ZnO (Fm-3m), on the lattice of NiO
functional: DFT (LDA)
Poisson's ratio (Hill): 0.365
longitudinal sound velocity vl (polycrystalline): 7.840 km s⁻¹
transverse elastic wave velocity in the polycrystal: 3.611 km s⁻¹
Debye temperature from elastic wave velocities: 598.3 K
measured: unstrained ZnO (P63mc): Poisson's ratio 0.35, longitudinal speed of sound 6350 m/s, or 6.35 km/s, transverse speed of sound 2.945 km/s (300 K), Debye temperature 414 K (calorimetric, T→0 limit from published cryogenic heat capacities)

Al3 Cu1 O8 Sc2 (P1)
functional: MACE-MPA-0 (machine-learned potential)
remark: doubtful
heat of formation: -3.0 eV atom⁻¹

Hf1 N6 Zr5 (Cm), biaxial ε∥ = -1.6%, (001) plane
functional: PET-MAD-S 1.6 (machine-learned potential)
average volume per atom: 12 A^3/atom

Sc1 V1 W1 (Imma)
functional: PET-OMat-S (machine-learned potential)
remark: without LO-TO splitting
highest optical phonon frequency at Γ: 256 1/cm

Na2 Nb1 O6 Sb1 (R-3)
functional: HSE06@PBE
calculated Eg^dir: 4.746 eV

Cd1 Se2 Zn1 (P3m1)
functional: DFT-PBE
crystallographic density Dx: 5.230 g/cm3
mean NN distance: 2.538 Å
unit-cell edge length a: 4.207 Å
unit cell dimension c: 6.954 Å
mean Se-site bond distance (CN = 4): 2.590 Å

Hf1 Pt1 Se4 (C2/m)
functional: r2SCAN+D3(BJ)
unit-cell edge length a: 13.48 Å
length of lattice vector b: 3.720 Å
unit cell dimension c: 6.202 Å
crystallographic density Dx: 8.061 g/cm3
mean NN distance: 2.564 Å
conventional unit cell angle β: 114.1 degrees

Au1 Cs1 O1 (Cmcm)
functional: GW (G₀W₀@LDA)
calculated Eg^dir: 2.649 eV

As2 Ge1 Pb1 (R3m)
functional: PET-OMat-S+D3(BJ) (machine-learned potential)
average volume per atom: 30 A^3/atom

Cd2SnSiO6 (R3)
functional: MACE-MPA-0+D3(BJ) (machine-learned potential)
elastic tensor component C44: 26.82 GPa
Poisson's ratio (Hill): 0.353
longitudinal sound velocity vl (polycrystalline): 5.671 km s⁻¹
transverse elastic wave velocity in the polycrystal: 2.700 km s⁻¹
Debye temperature from elastic wave velocities: 396.6 K

Li1 Nb1 Se3 (P4mm)
functional: DFT-PBEsol
average volume per atom: 28 A^3/atom

Ag1 Cu1 O4 (Imma), +1% uniaxial deformation along [010]
functional: DFT-PBE
magnetic moment per atom: 0.0 μ_B/atom

CuCoAl2 (Fm-3m)
functional: DFT-PBEsol
heat of formation: -0.4 eV atom⁻¹

SnO (Pmn21), -2% biaxial strain in the (010) plane
functional: rVV10
electron effective mass: 0.32 m0

TaWTi2N4 (P3m1)
functional: CHGNet 0.3.0 (machine-learned potential)
average volume per atom: 10 A^3/atom

Ga1 In1 P2 (P-4m2), at the lattice parameters of InGaAs2
functional: DFT-PBEsol
calculated bandgap: 0.2 eV
measured: unstrained Ga1 In1 P2 (phase not stated): band gap 1.8 eV

Cu1 Mn1 Te2 (P-3m1), at the lattice parameters of MnFeTe2
functional: DFT-PBEsol
electronic density of states near the Fermi level (within about 0.2 eV): 0.785 states/eV per atom
mean Fermi velocity ⟨vF⟩: 3.644 10⁵ m/s
spin polarisation in the vicinity of the Fermi level: -31.26 %
maximum local spin moment: 2.784 μ_B

MgHg3S4 (Pm)
functional: vdW-DF-C09
electron effective mass: 0.06 m0

HfTaSe4 (P2/m), +1.2% biaxial strain in the (100) plane
functional: DFT-PBE
electronic density of states near the Fermi level (within about 0.2 eV): 0.360 states/eV per atom

β-NaFeO2-type ZnGeN2, biaxial ε∥ = -3%, (001) plane
functional: HSE06@PBE
calculated Eg^dir: 3.347 eV
measured: unstrained ZnGeN2 (orthorhombic, Pna21): band gap 3.3 eV (direct)

Cr1 Mo5 N8 Zr2 (P2/m)
functional: PET-OMat-S (machine-learned potential)
heat of formation: -0.7 eV atom⁻¹

CoNi3Ge2Si2 (Pm)
functional: DFT-PBE
average volume per atom: 13 A^3/atom

F6 P1 Rb1 (R-3)
functional: SevenNet-l3i5 (machine-learned potential)
average volume per atom: 15 A^3/atom

La1 Lu1 O6 Y2 (P3m1)
functional: DFT-PBE
unit-cell edge length a: 3.718 Å
unit cell dimension c: 11.86 Å
crystallographic density Dx: 6.877 g/cm3
mean NN distance: 2.305 Å
shortest center-to-vertex distance in the La coordination polyhedron: 2.288 Å
longest La–X distance (X = first-shell neighbor): 2.659 Å